DFT results

compound & space group & case & theory & V/N [Å³/atom] & measured \\
\hline
WC-type niobium(III) nitride & - & +1% strain applied along the [0001] axis & PBEsol & 10.7 & unstrained NbN (P-6m2): volume 10.44 Å³/atom (diffraction) \\
tetragonal PdAu$_{2}$Ag$_{2}$Sb & P$\bar{4}$m2 & - & LDA & 19.9 & - \\